DFT results

With PBEsol, we obtain for Sc2Pd4ZnIn (C2) a ΔEf of -0.81 eV atom⁻¹.
Calculations on IrGe (P63mc) with PET-OMAD-S (machine-learned potential) yield a ΔEf of 0.32 eV atom⁻¹. When IrGe (Pnma) is measured, the formation enthalpy is -66.2 kJ/mol (by direct synthesis calorimetry).
Calculations on TaAsTe (Immm) with r²SCAN yield a ΔEf of -0.38 eV atom⁻¹.
With HSE06, we obtain for PbBe2ZnSe4 (Pm) (remark: doubtful: it includes the strain energy of another functional's geometry) a ΔEf of -0.61 eV atom⁻¹.
Calculations on W4CoGaS8 (F-43m) with PBEsol yield a ΔEf of -0.64 eV atom⁻¹.
Calculations on TaHf2S4Se2 (P3m1) with rev-vdW-DF2 yield a ΔEf of -1.27 eV atom⁻¹.
Calculations on Rh4Co5 (I4/mmm) with PBEsol yield a ΔEf of 0.08 eV atom⁻¹.
Calculations on BaRhPb3 (I4mm) with PET-OMat-S (machine-learned potential) yield a ΔEf of -0.36 eV atom⁻¹.